Calculated properties

Nb4O5 (P4_2/nmc) by r²SCAN -> volume 12 Å³ per atom; vs expt.: volume = 11.83 Å³/atom (diffraction)
Pd4Au5, (001) thin film, approximately 12 Å thick, {100} in cubic notation, with copper replacing the outermost gold by HSE06 -> work function 4.8 eV
LaIr2GeP (P4/nmm), (100) facet, thickness t = 8.3 Å by MS0 -> work function 3.9 eV
BaAuNiF6 (C2) by r²SCAN -> largest spin moment on one atom 1.738 μB
Hf3Zr3CoSb2 (P-62m), neutral Sb vacancy, pure-element reservoirs, 27-atom supercell by r²SCAN -> formation energy 4.4 eV
FePdAl2 (P4/mmm), (110) facet, thickness t = 6.2 Å by AM05 -> density of states within about 0.2 eV of the Fermi level 0.953 states/eV per atom, spin polarisation near the Fermi level -51.43 %, largest spin moment on one atom 1.720 μB
La3Zn2Al (P4/mmm), (110) facet, thickness t = 13.0 Å by HISS+SOC -> density of states within about 0.2 eV of the Fermi level 0.600 states/eV per atom
ZnGeO3 ilmenite by PBEsol -> bulk modulus 186 GPa